First-principles data

formula & symmetry & system & functional & result & expt. \\
\hline
tetragonal ZnPtTaTi & P4mm, No. 99 & - & DFT-r2SCAN & calculated density 12.76 g/cm3; average nearest-neighbour interatomic distance 2.752 Å; a 3.363 Å; length of lattice vector c 5.631 Å; mean bond length between the Ti site and its 10 nearest neighbours 2.761 Å & - \\
hexagonal CdSiN$_{2}$ & P-6m2, No. 187 & - & DFT-PBE & calculated density 5.343 g/cm3; average nearest-neighbour interatomic distance 2.139 Å; a 3.706 Å; length of lattice vector c 4.404 Å; mean bond length between the Cd site and its 5 nearest neighbours 2.165 Å & - \\
Mg2CdZnO4 & C2 & - & DFT-PBEsol & calculated density 5.787 g/cm3; average nearest-neighbour interatomic distance 2.106 Å; a 5.347 Å; b-axis lattice constant 9.264 Å; length of lattice vector c 10.25 Å; conventional-cell β 100.2 deg & - \\
hexagonal RuTiP & P-62m, No. 189 & - & DFT-PBEsol & calculated density 7.415 g/cm3; average nearest-neighbour interatomic distance 2.441 Å; a 6.204 Å; length of lattice vector c 3.626 Å; mean bond length between the Ti site and its 11 nearest neighbours 2.732 Å & a = 6.303, c = 3.567 Å \\
pyrochlore Hf$_{2}$La$_{2}$O$_{7}$ & - & - & DFT-PBEsol & calculated density 8.130 g/cm3; average nearest-neighbour interatomic distance 2.142 Å; a 10.69 Å; mean bond length between the Hf site and its 6 nearest neighbours 2.077 Å & density = 7.84 g/cm³ (pyrochlore), a = 10.773 Å (cubic pyrochlore, 300 K, powder XRD Rietveld) \\
tetragonal NiMgPCl & I-4m2, No. 119 & - & DFT-PBE & calculated density 3.461 g/cm3; average nearest-neighbour interatomic distance 2.427 Å; a 4.849 Å; length of lattice vector c 12.20 Å; mean bond length between the Ni site and its 5 nearest neighbours 2.490 Å & - \\
Zn4SSe3 & Cm & Cm order with 46% unlike pairs & DFT-r2SCAN & calculated density 5.029 g/cm3; average nearest-neighbour interatomic distance 2.390 Å; a 13.70 Å; b-axis lattice constant 7.913 Å; length of lattice vector c 6.853 Å; conventional-cell β 109.5 deg & - \\
YInAl2N4 & Cm & - & DFT-PBE & calculated density 5.646 g/cm3; average nearest-neighbour interatomic distance 2.075 Å; a 10.41 Å; b-axis lattice constant 3.134 Å; length of lattice vector c 5.705 Å; conventional-cell β 97.65 deg & - \\
WC & Cmcm & - & DFT-PBEsol & calculated density 14.83 g/cm3; average nearest-neighbour interatomic distance 2.125 Å; a 3.026 Å; b-axis lattice constant 9.770 Å; length of lattice vector c 2.967 Å; mean bond length between the C site and its 2 nearest neighbours 2.125 Å & WC (hexagonal, P-6m2): density = 15630 kg/m³, or 15.63 g/cm³ \\
trigonal MoTaS$_{2}$Se$_{2}$ & P3m1, No. 156 & - & PBE+D3(BJ) & calculated density 7.165 g/cm3; average nearest-neighbour interatomic distance 2.489 Å; a 3.287 Å; length of lattice vector c 24.71 Å; mean bond length between the Ta site and its 6 nearest neighbours 2.543 Å & - \\
tetragonal ZnHgMg$_{2}$Se$_{4}$ & P4mm, No. 99 & - & DFT-PBEsol & calculated density 6.146 g/cm3; average nearest-neighbour interatomic distance 2.626 Å; a 3.783 Å; length of lattice vector c 11.90 Å; average distance from the Se site to its first coordination shell 2.682 Å & - \\
alpha-AuSe & C2/m & started as C2/m (form 2) & PBE+D3(BJ) & calculated density 9.952 g/cm3; average nearest-neighbour interatomic distance 2.475 Å; a 11.79 Å; b-axis lattice constant 3.794 Å; length of lattice vector c 8.388 Å; conventional-cell β 100.9 deg & - \\
orthorhombic Ge$_{2}$ZrTiO$_{6}$ & Pmm2, No. 25 & - & DFT-PBE & calculated density 4.675 g/cm3; average nearest-neighbour interatomic distance 1.906 Å; a 3.922 Å; b-axis lattice constant 5.683 Å; length of lattice vector c 6.062 Å; average distance from the Ge site to its first coordination shell 2.245 Å & - \\
Al2S3 & R-3c & - & DFT-PBEsol & calculated density 2.921 g/cm3; average nearest-neighbour interatomic distance 2.371 Å; a 6.023 Å; length of lattice vector c 16.30 Å; mean bond length between the Al site and its 6 nearest neighbours 2.408 Å & density = 2.36 g/cm³ (γ) \\
orthorhombic Sn$_{2}$AlLiO$_{6}$ & Pmm2, No. 25 & - & DFT-PBE & calculated density 4.834 g/cm3; average nearest-neighbour interatomic distance 1.968 Å; a 3.324 Å; b-axis lattice constant 9.550 Å; length of lattice vector c 3.975 Å; mean bond length between the Sn site and its 5 nearest neighbours 2.040 Å & - \\
trigonal ScGe$_{2}$SbS$_{5}$ & P3m1, No. 156 & - & r²SCAN+rVV10 & calculated density 4.104 g/cm3; average nearest-neighbour interatomic distance 2.616 Å; a 3.796 Å; length of lattice vector c 15.31 Å; average distance from the S site to its first coordination shell 2.661 Å & - \\
ScBP2 & Cm & - & DFT-PBE & calculated density 3.072 g/cm3; average nearest-neighbour interatomic distance 2.135 Å; a 15.19 Å; b-axis lattice constant 3.294 Å; length of lattice vector c 7.962 Å; conventional-cell β 106.6 deg & - \\
orthorhombic S & Pbam, No. 55 & - & DFT-PBE & calculated density 1.996 g/cm3; average nearest-neighbour interatomic distance 1.987 Å; b-axis lattice constant 8.871 Å; length of lattice vector c 2.540 Å; mean bond length between the S site and its 6 nearest neighbours 2.851 Å & S (octahedral (orthorhombic), Fddd): density = 2.07 g/cm³ (273 K) \\
cubic AlRhLi$_{2}$ & F-43m, No. 216 & uniaxial [110] strain of +2.4% & DFT-r2SCAN & calculated density 4.465 g/cm3; average nearest-neighbour interatomic distance 2.564 Å; minimum first-shell coordination distance d$_{min}$ of Li 2.562 Å; distance from lithium to the furthest atom in its first coordination sphere 2.618 Å; ⟨ε$_{⊥}$⟩ -0.568 % & - \\
rhombohedral Ni$_{4}$RuSi$_{10}$ & R-3m, No. 166 & - & DFT-PBEsol & calculated density 5.109 g/cm3; average nearest-neighbour interatomic distance 2.335 Å; a 3.824 Å; length of lattice vector c 47.49 Å; mean bond length between the Ru site and its 8 nearest neighbours 2.406 Å & - \\
tetragonal Sn$_{2}$LaKSe$_{6}$ & P4/mmm, No. 123 & - & DFT-PBEsol & calculated density 5.149 g/cm3; average nearest-neighbour interatomic distance 2.842 Å; a 5.124 Å; length of lattice vector c 10.92 Å; mean bond length between the Sn site and its 6 nearest neighbours 2.716 Å & - \\
WC-type NbN & - & - & DFT-PBE & calculated density 8.109 g/cm3; average nearest-neighbour interatomic distance 2.236 Å; a 2.961 Å; length of lattice vector c 2.883 Å; minimum distance from Nb to any other atom 2.236 Å & a = 2.94, c = 2.79 Å (diffraction); NbN (NaCl type, Fm-3m): density = 8.4 g/cm³ \\
rhombohedral Sc$_{4}$GaN$_{5}$ & R-3m, No. 166 & - & DFT-PBE & calculated density 4.769 g/cm3; average nearest-neighbour interatomic distance 2.226 Å; a 3.170 Å; length of lattice vector c 38.35 Å; mean bond length between the Ga site and its 6 nearest neighbours 2.186 Å & - \\
antifluorite K2Se & Fm-3m & +3% biaxial strain in the (001) plane & DFT-PBEsol & calculated density 2.270 g/cm3; average nearest-neighbour interatomic distance 3.344 Å; minimum first-shell coordination distance d$_{min}$ of Se 3.344 Å; distance from selenium to the furthest atom in its first coordination sphere 3.344 Å; (001) out-of-plane strain -1.960 % & unstrained K2Se (cubic, Fm-3m): density = 2.29 g/cm³ (298 K) \\
tetragonal Ta$_{2}$N & I4$_{1}$/amd, No. 141 & - & DFT-PBEsol & calculated density 16.06 g/cm3; average nearest-neighbour interatomic distance 2.142 Å; a 4.373 Å; length of lattice vector c 8.129 Å; mean bond length between the Ta site and its 3 nearest neighbours 2.173 Å & Ta2N (hexagonal): density = 15.86 g/cm³ \\
willemite-II Si3N4 & I-43d & -1.5% uniaxial strain along [001] & DFT-PBE & calculated density 3.429 g/cm3; average nearest-neighbour interatomic distance 1.752 Å; minimum first-shell coordination distance d$_{min}$ of Si 1.752 Å; distance from silicon to the furthest atom in its first coordination sphere 1.755 Å; ⟨ε$_{⊥}$⟩ 0.508 % & unstrained Si3N4 (P63/m): density = 3.2 g/cm³ (ceramic, hot-pressed, >95% Si3N4) \\
monoclinic As$_{2}$Sb$_{2}$SeTe$_{5}$ & Cm, No. 8 & - & DFT-PBEsol & calculated density 6.472 g/cm3; average nearest-neighbour interatomic distance 2.832 Å; a 19.46 Å; b-axis lattice constant 4.122 Å; length of lattice vector c 7.165 Å; conventional-cell β 97.51 deg & - \\
rhombohedral GaInBi$_{2}$O$_{6}$ & R3, No. 146 & - & DFT-PBEsol & calculated density 8.448 g/cm3; average nearest-neighbour interatomic distance 2.098 Å; a 5.670 Å; length of lattice vector c 14.79 Å; mean bond length between the Bi site and its 6 nearest neighbours 2.385 Å & - \\
tetragonal Na$_{3}$K$_{2}$I$_{5}$ & I4/mmm, No. 139 & - & DFT-PBEsol & calculated density 3.493 g/cm3; average nearest-neighbour interatomic distance 3.207 Å; a 4.745 Å; length of lattice vector c 33.02 Å; mean bond length between the I site and its 6 nearest neighbours 3.338 Å & - \\
cubic PbZrO3 & Pm-3m & - & DFT-PBEsol & calculated density 8.101 g/cm3; average nearest-neighbour interatomic distance 2.242 Å; a 4.141 Å; minimum distance from Pb to any other atom 2.928 Å & density = 7.9826 g/cm³ (cubic perovskite, 520 K, X-ray density from lattice constant), a = 4.161 Å (cubic perovskite, 520 K) \\
HfZr2SiO8 & Amm2 & - & DFT-PBEsol & calculated density 6.760 g/cm3; average nearest-neighbour interatomic distance 1.913 Å; a 3.599 Å; b-axis lattice constant 6.650 Å; length of lattice vector c 10.61 Å; mean bond length between the Si site and its 4 nearest neighbours 1.826 Å & - \\
CrTe2 & Pa-3 & - & rev-vdW-DF2 & calculated density 7.164 g/cm3; average nearest-neighbour interatomic distance 2.711 Å; a 6.579 Å; minimum distance from Cr to any other atom 2.711 Å & - \\